Simulation summary

Within revTPSS, a two-dimensional crystal of W2SeTe3 (No. 11) (1 layer) (remark: doubtful) is found to have an ionisation energy of 5.00 eV. Within DFT-HSE06, the Co2CuSrF8(010) surface (No. 65) (7.2 Å film) is found to have an ionisation energy of 7.10 eV. Within WC, the β-TaNO(100) surface (No. 14) (9.8 Å film) is found to have an ionisation energy of 6.63 eV. Within r2SCAN+D3(BJ), the V2Sc2O7(010) surface (No. 12) (13.3 Å film) is found to have an ionisation energy of 3.54 eV. Within DFT-HSE06, a sheet of Mo3S2Se4 (remark: doubtful) is found to have an ionisation energy of 5.69 eV. A (010)-cut slab of TlLi2Cl3 (about 8 Å thick (on the ordered crystal's own axes), with Cs for the outermost Tl) was studied in DFT-r2SCAN, where its ionisation energy equals 6.07 eV. A (001)-cut slab of CaLiAs (about 8 Å thick, with Cd for the outermost Ca) was studied in SOGGA, where its ionisation energy equals 3.91 eV. A two-dimensional crystal of ZrHfS2Se2 (No. 6) (2 layers) was studied in DFT-PBEsol, where its ionisation energy equals 5.83 eV. Within WC, the Sn3GeSe4(110) surface (No. 13) (10.5 Å film) is found to have an ionisation energy of 4.14 eV. the Li3Cs2At5(010) surface (No. 12) (4.8 Å film) was studied in HSEsol, where its ionisation energy equals 6.51 eV. the scheelite gadolinium niobate(101) surface (14.2 Å film) was studied in DFT-r2SCAN, where its ionisation energy equals 5.68 eV. The (100) surface of InGa2P3 (C2) (11.8 Å film) was studied in DFT-r2SCAN, where its ionisation energy equals 5.41 eV. the SnK2Br4(100) surface (No. 12) (12.4 Å film) was studied in DFT-r2SCAN, where its ionisation energy equals 6.50 eV. Within DFT-PBEsol, the AlB2P2As(100) surface (No. 5) (15.4 Å film) is found to have an ionisation energy of 4.88 eV. Within r2SCAN+D3(BJ), a two-dimensional crystal of γ′-gallium selenide (1 layer) is found to have an ionisation energy of 6.02 eV. Experimentally, GaSe (P-6m2) has an ionisation energy of 5.4 eV (ultraviolet photoemission in ultrahigh vacuum). the zinc-blende boron arsenide(110) surface (22.0 Å film) was studied in DFT-PBEsol, where its ionisation energy equals 5.07 eV. the K2SbBr5(001) surface (No. 5) (15.7 Å film) was studied in DFT-PBEsol, where its ionisation energy equals 5.63 eV. the AlNaSi(100) surface (No. 129) (12.3 Å film) was studied in r2SCAN+D3(BJ), where its ionisation energy equals 3.44 eV. Within DFT-PBEsol, the dicalcium plumbide(100) surface (No. 62) (18.4 Å film) is found to have an ionisation energy of 2.67 eV. the HgAg2GeSe3Te(010) surface (No. 8) (8.4 Å film) was studied in DFT-r2SCAN, where its ionisation energy equals 5.86 eV. Within r2SCAN+D3(BJ)-ATM, the (100) surface of YSeF (P4/nmm) (11.5 Å film) is found to have an ionisation energy of 5.50 eV. Within DFT-PBEsol, the NiSrF4(010) surface (No. 36) (7.2 Å film) (remark: not the ground state) is found to have an ionisation energy of 5.66 eV. the Pb3Se2Te(11-20) surface (No. 164) (6.6 Å film) was studied in DFT-r2SCAN, where its ionisation energy equals 4.45 eV. the β-calcium nitride(10-10) surface (3.5 Å film) was studied in TASK, where its ionisation energy equals 1.44 eV.